eulytine (Bi4Si3O12) was studied in BLYP, where its total (electronic + ionic) dielectric constant equals 16.0. When it is measured, the static permittivity is 13.7 (eulytite, single crystal, 298 K).

rocksalt EuS was studied in DFT (PBE), where its magnetization M equals 3.48 μ_B/atom. As measured, it has a saturation moment per atom of 3.4 μB (extrapolated to 0 K).

K6 P5 S20 Yb3 in C2/c, no. 15 was studied in PBE+D3, where its cell length a equals 26.896 Å, its length of lattice vector b equals 12.464 Å, its unit cell dimension c equals 25.012 Å and its angle β between lattice vectors a and c equals 117.49 °.

La1 Ni1 in Cmcm, no. 63 was studied in r2SCAN+D3, where its ΔHf equals -0.25 eV atom⁻¹. In the lab, it shows a formation enthalpy of -49.6 kJ/mol (CrB type).

calcite-type FeBO3 in R-3c, no. 167 (at the r2SCAN+U geometry) was studied in G0W0 from r2SCAN+U with spin-orbit coupling, where its calculated band-gap energy equals 4.25 eV.

Within r2SCAN meta-GGA, Heusler Rh2MnGe is found to have an average volume per atom of 13.8 Å³ per atom.

Within HSE06, Reuss's bound, as under hydrostatic pressure, AlB2-type CrB2 in P6/mmm is found to have an incompressibility of 232 GPa. In the lab, it shows a bulk modulus of 228 GPa.

Within PBE+D3, Al5 Co2 in P63/mmc, no. 194 is found to have a magnetization M of 0.00 μ_B/atom.

karrooite (MgTi2O5) in Cmcm, no. 63 (at the r2SCAN geometry) was studied in an optimally tuned hybrid, where its calculated Eg (direct) equals 5.07 eV. In the lab, it shows a band gap of 3.6 eV (298 K).

cubic diamond (C) was studied in r2SCAN-L, where its zone-center transverse-optic mode frequency ωTO equals 1296 cm⁻¹ and its long-wavelength LO phonon frequency ωLO equals 1296 cm⁻¹. In experiments on C (Fd-3m), the zone-centre TO phonon is 1332 cm⁻¹ (diamond, 12C isotope, Raman) and the zone-centre LO phonon is 1332 cm⁻¹ (diamond).

Within HSEsol, spinel CuRh2S4 is found to have a cell length a of 9.706 Å. Experimentally, it has a = 9.791 Å (diffraction).

Within MS2, FeB-type ThSi is found to have a ΔHf of -0.60 eV atom⁻¹. As measured, it has a formation enthalpy of -126 kJ/mol (298 K).

Bi1 Te2 Tl1 in R-3m, no. 166 (lattice parameters and atomic positions from r2SCAN+rVV10) was studied in HSE06 hybrid DFT, where its calculated Eg (direct) equals 0.67 eV.

Au1 Hf1 in P4/nmm, no. 129 was studied in AM05, where its average volume per atom equals 18.7 Å³ per atom.

Ni2TiAl in Fm-3m was studied in DFT (PBEsol), where its ΔHf equals -0.64 eV atom⁻¹.

Within RPBE, Er1 Pt3 in Pm-3m, no. 221 is found to have a cell length a of 4.129 Å. In the lab, Er1 Pt3 (Pm-3m) shows a = 4.05 Å (ordered Cu3Au type).

LiH in Fm-3m was studied in DFT (PBE), where its G_iso equals 42.6 GPa, its tensile modulus (isotropic) equals 91.9 GPa, its ν_iso equals 0.0776, its second-order elastic constant C11 equals 82.9 GPa, its second-order elastic constant C12 equals 12.9 GPa and its second-order elastic constant C13 equals 12.9 GPa. Experimentally, it has a shear modulus of 35 GPa (polycrystal, 298 K, 7Li isotope, ultrasound), a Young's modulus of 77.6 GPa (powder, ultrasonic pulse-echo), a Poisson's ratio of 0.08 (polycrystal, 298 K, 7Li isotope, ultrasound), a C11 of 66.8 GPa (single crystal, 298 K, 7Li isotope, adiabatic) and a C12 of 15 GPa (single crystal, ultrasonic).

In2 Li2 Se6 Si1 in Cc, no. 9 was studied in DFT (PBE), where its average volume per atom equals 26.5 Å³ per atom. Experimentally, In2 Li2 Se6 Si1 (Cc) has a volume of 25.07 Å³/atom (296 K, diffraction).

Within DFT (PBEsol), I3 Pb1 Tl1 in Cmcm, no. 63 is found to have a cell length a of 4.568 Å, a length of lattice vector b of 14.866 Å and a unit cell dimension c of 11.667 Å. When it is measured, a = 4.622, b = 14.871, c = 11.814 Å (295 K, powder X-ray diffraction, on the paper's own axes).

Bi4Ge3O12 in I-43d was studied in vdW-DF2, where its G_iso equals 37.9 GPa, its tensile modulus (isotropic) equals 90.9 GPa, its ν_iso equals 0.198, its second-order elastic constant C11 equals 104 GPa, its second-order elastic constant C12 equals 23.2 GPa and its second-order elastic constant C13 equals 23.2 GPa. In experiments on Bi4Ge3O12 (I-43d), the C11 is 115.8 GPa (single crystal, 298 K) and the C12 is 27 GPa (single crystal, 298 K).

millerite (NiS) in R3m, no. 160 was studied in optB86b-vdW, where its magnetization M equals 0.00 μ_B/atom.

Cs2 F6 K1 Mn1 in Fm-3m, no. 225 was studied in DFT-LDA, where its G_iso equals 21.6 GPa, its tensile modulus (isotropic) equals 56.4 GPa and its ν_iso equals 0.309.

Within r2SCAN+D3, A15 Nb3Pb is found to have a magnetization M of 0.04 μ_B/atom.

Magnéli phase Ti4O7 was studied in r2SCAN+D4, where its cell length a equals 5.579 Å, its length of lattice vector b equals 6.904 Å, its unit cell dimension c equals 7.092 Å, its interaxial angle alpha equals 64.19 °, its angle β between lattice vectors a and c equals 71.15 ° and its γ equals 74.94 °. As measured, it has a = 5.593 Å (X-ray diffraction, on the paper's own axes).